First-principles data

crystal & symmetry & case & method & remark & electron affinity (EA) [eV] & experiment \\
\hline
AgCl & - & film with its surfaces parallel to the (001) planes, around 11 Å in thickness & r2SCAN+D4 & - & 4.1 & - \\
O₂SZn₃(1 1 0) & Cmc2₁, no. 36 & film 15.5 angstroms in thickness & DFT-PBE & - & 4.8 & - \\
Hf₂S₄Se₂Zr & C2/m, no. 12 & nanosheet, 1-layer & DFT (LDA) & - & 5.4 & - \\
cotunnite (PbCl2) & Pnma & (010) surface, 9.0 Å film & HSE06@PBE & - & 3.2 & - \\
GeSb₂Te₄ & R3m, no. 160 & nanosheet, 1-layer & rev-vdW-DF2 & doubtful & 4.9 & - \\
orthorhombic GeS & - & nanosheet, N = 2 layers & DFT (LDA) & - & 3.8 & GeS (Pnma): electron affinity 4.11 eV (photoemission ionisation energy minus band gap) \\
Mg₂S₃Sn(0 1 0) & Immm, no. 71 & film 5.5 angstroms in thickness & hybrid DFT (HSE06) & - & 2.5 & - \\
ThSiO4 & I41/amd & (110) surface, 7.6 Å film & DFT (r2SCAN) & - & 2.6 & - \\
S₂Zr(0 1 0) & P2₁/c, no. 14 & film 12.7 angstroms in thickness & DFT-PBEsol & - & 3.4 & - \\
Cl₆Cs₂Te(1 1 1) & Fm-3m, no. 225 & film 11.6 angstroms in thickness & DFT (LDA) & - & 3.8 & - \\
In2AlP2As & P3m1 & (11-20) surface, 10.4 Å film & r2SCAN+D3(BJ) & - & 4.1 & - \\
Al₂Ga₃N₆Sc(10-10) & P31m, no. 157 & film 14.6 angstroms in thickness & DFT-PBEsol & - & 3.8 & - \\
rhombohedral BiI₃ & R-3, no. 148 & nanosheet, 1-layer & DFT (LDA) & - & 4.3 & - \\
MgSSeZn(11-20) & P3m1, no. 156 & film 4.1 angstroms in thickness & RPBE & - & 3.1 & - \\
Al₄AsP₃(0 1 0) & Cm, no. 8 & film 3.9 angstroms in thickness & PBE+D3(BJ) & - & 3.6 & - \\
CCaFKO₃(11-20) & P-6m2, no. 187 & film 12.9 angstroms in thickness & DFT-PBE & - & 1.8 & - \\